First-principles data

compound & space group & case & functional & remark & result & experiment \\
\hline
Ge2SbGaTe5 & P3m1 & - & DFT (r2SCAN) & - & mean density of states in a window of roughly ±0.4 eV centred on E_F 0.330 states/eV per atom & - \\
Sn2ZrSe6 & - & freestanding sheet & HSE03 & - & theoretical bandgap energy 0.85 eV & - \\
zinc blende GaN(110) slab & F-43m & 8.0 Å film & DFT-PBE & - & surface formation energy 1.71 J m⁻² & - \\
GaSb & I-4m2 & (100) surface, 16.4 Å film & DFT-PBE & - & work function φ 4.16 eV & GaSb (F-43m): work function = 4 eV (single crystal, (100) face, p-type) \\
WO2Br2 & Pmma & - & rev-vdW-DF2 & - & a-axis length 7.544 Å; unit-cell parameter b 8.547 Å; lattice parameter c 3.878 Å; calculated density 4.989 g/cm^3; average distance from each atom to its closest neighbor 2.086 Å; avg. interlayer spacing 8.547 Å & - \\
PtPBr & P3m1 & Ge substituting for P, 1 in 9 & r2SCAN+rVV10 & - & mean density of states in a window of roughly ±0.4 eV centred on E_F 0.168 states/eV per atom & - \\
Ga4P3As & Cm & - & DFT-PBE & - & average volume per atom 21.7 Å³ per atom & - \\
B1 CsF(110) slab & - & 8.5 Å film & RPBE & - & electron affinity χ 0.87 eV & - \\
WMo3SeTe7 & P3m1 & - & vdW-DF-cx & doubtful: it includes the strain energy of another functional's geometry & ΔH_f -0.21 eV atom⁻¹ & - \\
Li2Sb2SeS3 & Pm & - & DFT (r2SCAN) & - & ΔH_f -0.74 eV atom⁻¹ & - \\
Pb8Se3STe4 & I4/mmm & - & DFT (r2SCAN) & - & calculated density 7.901 g/cm^3; average distance from each atom to its closest neighbor 3.153 Å; a-axis length 8.979 Å; lattice parameter c 12.70 Å; mean bond length at the Se site for 6-fold coordination 3.190 Å; mean bond length at the S site for 6-fold coordination 3.130 Å & - \\
In2AsP & P3m1 & - & PBEsol0 & - & theoretical bandgap energy 1.54 eV & - \\
tetragonal PbTiO3 & P4mm & - & DFT-PBE & doubtful: it relaxed to a cell whose proportions differ from the given one's by over 8% & average volume per atom 14.1 Å³ per atom & volume = 12.68 Å³/atom (298 K, diffraction) \\
InBNAs & R3m & - & DFT-PBEsol & - & theoretical bandgap energy 0.00 eV & - \\
ScZr3N4 & Pm-3m & N-site B (next to 2 Sc and 4 Zr), 1 in 16 & SevenNet-l3i5 (machine-learned potential) & - & substitution energy E_sub 2.36 eV & - \\
Co2FeWP2(100) slab & Pmn2_1 & 5.4 Å film & MACE-MPA-0 (machine-learned potential) & - & surface formation energy 2.10 J m⁻² & - \\
Pt2Sn2S7Se & Cm & - & optB88-vdW & - & electron effective mass m* 0.52 mₑ & - \\
Si5C4Ge & Cm & B substituting for C (site 3 of 4), 1 in 12 & SCAN & - & mean density of states in a window of roughly ±0.4 eV centred on E_F 0.048 states/eV per atom & - \\
ZnBeO2 & P3m1 & Zn-site Al, 1 in 9 & MACE-MPA-0+D3(BJ) (machine-learned potential) & - & substitution energy E_sub -3.23 eV & - \\
ZnMgO2(10-10) slab & R-3m & 4.4 Å film & HSE06@PBE & - & electron affinity χ 3.10 eV & - \\
InSb3Se3Te3 & - & freestanding sheet & DFT-PBE & doubtful & electron affinity χ 4.81 eV & - \\
Ge2BiSb3Te8 & Pm & neutral Te monovacancy (site 6 of 8), 28-atom cell, from the pure elements & rev-vdW-DF2 & - & defect formation energy 1.50 eV & - \\
Al3Ag(11-20) slab & P-6m2 & 13.0 Å film & DFT-PBE & doubtful & mean density of states in a window of roughly ±0.2 eV centred on E_F 0.468 states/eV per atom & - \\
α-Co(0001) slab & P6_3/mmc & 11.9 Å film & DFT-PBE & doubtful: it includes the strain energy of another functional's geometry & surface formation energy 2.11 J m⁻² & Co (β (HCP), P63/mmc): mean surface energy = 2.1 J/m² \\